Simulation summary

Al1 Ge2 Mg2 P5 (I-4)
functional: the study of doping limits (r2SCAN, against HSE06's band edges)
n-type doping limit below the CBM: 0.78 eV
VBM-referenced Fermi energy at the hole-doping limit: 0.92 eV
lower of the two doping limits, each measured into the gap from its band edge: 0.78 eV

Ba2 Hf1 O7 Rb1 Ta1 (P4/mmm)
functional: r2SCAN
shear modulus: 58 GPa
Young's modulus (Y): 146 GPa

Zn8Be23GeTe32 (P-42m)
functional: r2SCANh
formation enthalpy: -0.48 eV/atom

NaSnP (R3m)
functional: HSE06+D3
atomic volume: 24.0 Å³/atom

Al1 Ga1 Li2 S5 Zn1 (C2), P substitutional on S
functional: the study of a defect (r2SCAN+rVV10, against HSE06's band edges, with one trapped carrier's self-interaction removed)
ΔE_f of the defect at midgap under optimal growth conditions for its formation: 0.30 eV

monazite-type bismuth arsenate
functional: PBEsol
ρ_calc: 7.20 g/cm3
energy relative to competing phases: -128 meV per atom
measured: density = 7.14 g/cm³ (monoclinic, 298 K)

strontium selenogallate (Fddd)
functional: HSE06
calculated minimum direct band gap: 3.07 eV

Mo1 O7 Sn1 Ti1 (P21/c)
functional: r2SCAN+rVV10
shear modulus: 48 GPa
Young's modulus (Y): 123 GPa

Hf5 Mg6 N12 Sc1 (P2/m)
functional: LDA
bulk modulus K: 200 GPa

Cl6 Pd1 Ti1 (Fdd2)
functional: r2SCAN
atomic volume: 27.7 Å³/atom

rhodium silicide (P63/mmc)
functional: r2SCAN
atomic volume: 14.6 Å³/atom
measured: RhSi (P21/c): volume = 13.04 Å³/atom (diffraction)

Al2 As2 Mg1 Te2 Zn1 (P-421m), (001)-oriented surface
functional: r2SCAN
surface energy: 0.50 J m⁻²